Computed values

At the DFT-PBEsol level, O4TiV in P-42_1m shows a volume of 10 Å³ per atom.
At the DFT-PBEsol level, NbP4Ta3 in C2 shows a volume of 16 Å³ per atom.
According to DFT-PBE, cubic AlP has a volume of 21 Å³ per atom.
At the DFT-PBEsol level, CaMg2Sb2 in P-3m1 shows a volume of 28 Å³ per atom. Experiment gives it a volume of 28.51 Å³/atom (diffraction).
At the DFT-PBEsol level, Ba2Sn in Pnma shows a volume of 42 Å³ per atom.
At the PW91 level, O8SbTaY2 in P2 shows a volume of 13 Å³ per atom.
According to AM05, fluorite CaF2 has a volume of 13 Å³ per atom. Measurements on it find a volume of 13.58 Å³/atom (diffraction).
At the DFT (r2SCAN) level, AlBP2 in P-4m2 shows a volume of 16 Å³ per atom.
At the MACE-MPA-0 (machine-learned potential) level, AgBiCr2O8 in I-4 shows a volume of 13 Å³ per atom. In experiments on it, the volume is 12.94 Å³/atom (diffraction).
According to DFT (r2SCAN), Cl8K4MnNa2 in I4/mmm has a volume of 29 Å³ per atom.
According to MACE-MPA-0 (machine-learned potential), GaNbSi2 in P21 has a volume of 15 Å³ per atom.
At the DFT-PBE level, O4RuTi in Cmmm shows a volume of 11 Å³ per atom.